Computed values

Q: What does r²SCAN give for Co6MgGe6 in #191 (+1% biaxial strain in the (10-10) plane)?
A: The DOS near E_F (about ±0.4 eV) is 0.469 states/eV per atom, the total energy per atom referenced to zero strain is 2.963 meV atom⁻¹ and the mean biaxial stress (tension positive) is 3.857 GPa.

Q: What does r²SCAN+D3(BJ) give for ordered SnS0.5Se0.75Te0.75 in #156?
A: The DOS near E_F (about ±0.4 eV) is 0.209 states/eV per atom.

Q: What does optB88-vdW give for Re4S5Se3 in Pm?
A: The DOS near E_F (about ±0.4 eV) is 0.339 states/eV per atom.

Q: What does r²SCAN give for hexagonal Laves phase Fe2Ti (+1.2% uniaxial strain along [0001]) (remark: doubtful)?
A: The DOS near E_F (about ±0.4 eV) is 0.646 states/eV per atom, the spin polarisation in the vicinity of the Fermi level is -13.81 % and the largest atomic spin magnetic moment is 2.421 Bohr magnetons.
In the lab, Fe2Ti (P63/mmc) shows an ordered moment of 1.4 μB (for Fe, the largest, on the 6h site, at 4 K).

Task: estimate the AM05 result for Co7Ge4 in P-6m2.
Answer: DOS near E_F (about ±0.4 eV) 1.117 states/eV per atom, spin polarisation in the vicinity of the Fermi level -22.45 % and largest atomic spin magnetic moment 0.830 Bohr magnetons

Task: estimate the LDA result for ReSeO6 in #191 (at 3 GPa) (remark: doubtful).
Answer: DOS near E_F (about ±0.4 eV) 0.204 states/eV per atom

Q: What does PBEsol give for W5Si3 in I4/mcm (+2% uniaxial strain along [001])?
A: The DOS near E_F (about ±0.4 eV) is 0.578 states/eV per atom, the total energy per atom referenced to zero strain is 5.633 meV atom⁻¹ and the uniaxial tensile stress (negative in compression) is 6.128 GPa.

Q: What does PBEsol give for ordered Hf0.5Ti0.5WO4 in #10?
A: The DOS near E_F (about ±0.4 eV) is 0.516 states/eV per atom, the spin polarisation in the vicinity of the Fermi level is 4.52 % and the largest atomic spin magnetic moment is 0.200 Bohr magnetons.

Task: estimate the PBE+D3(BJ) result for ordered SnS1.25Se0.75 in #156.
Answer: DOS near E_F (about ±0.4 eV) 0.387 states/eV per atom

Q: What does r²SCAN give for ordered Ge0.5Sn0.5Se2 in #74 (on the lattice of TiSnSe4)?
A: The DOS near E_F (about ±0.4 eV) is 0.158 states/eV per atom.

Q: What does PBEsol give for Ni6Pd3Fe2Mn in #25?
A: The DOS near E_F (about ±0.4 eV) is 0.803 states/eV per atom, the spin polarisation in the vicinity of the Fermi level is -40.46 % and the largest atomic spin magnetic moment is 3.414 Bohr magnetons.

Q: What does r²SCAN give for antiperovskite InCo3N (no spin)?
A: The DOS near E_F (about ±0.4 eV) is 1.134 states/eV per atom.

Task: estimate the PBE result for Zr4Hf3C2N5 in #107.
Answer: DOS near E_F (about ±0.4 eV) 0.260 states/eV per atom

Q: What does r²SCAN+D3(BJ)-ATM give for Ta2SbAsS10 in #6 (at 10 GPa)?
A: The DOS near E_F (about ±0.4 eV) is 0.259 states/eV per atom.

Task: estimate the PBEsol result for ordered In1.5Ga1.5N2As in #8 (+2% biaxial strain in the (001) plane).
Answer: DOS near E_F (about ±0.4 eV) 0.082 states/eV per atom and mean biaxial stress (tension positive) 2.541 GPa

Task: estimate the optB88-vdW result for rhombohedral Sb (remark: doubtful).
Answer: DOS near E_F (about ±0.4 eV) 0.158 states/eV per atom